DFT results

crystal & space group & system & method & cell volume per atom [Å3/atom] & expt. \\
\hline
TiIrBi & F$\bar{4}$3m, cubic & under 2 GPa & vdW-DF-C09 & 20.2 & - \\
Ti$_2$PdSi$_2$ & Immm, orthorhombic & - & HSE03 & 14.8 & - \\
Ta2BP & P63/mmc & - & hybrid DFT (HSE06) & 13.9 & - \\
AgS & C2/m & - & r2SCAN-L & 19.7 & - \\
cotunnite-type PbBr$_2$ & Pnma, orthorhombic & - & DFT (LDA) & 28.2 & volume 30.34 Å³/atom (diffraction) \\
TiAgZnAl & F$\bar{4}$3m, cubic & - & AM05 & 15.5 & - \\
Zr$_2$P$_2$O & C2/m, monoclinic & -2% equibiaxial strain in (100) & r2SCAN+SOC & 18.4 & - \\
NbCu$_2$Zn$_3$ & P4/mmm, tetragonal & - & DFT-PBEsol & 13.4 & - \\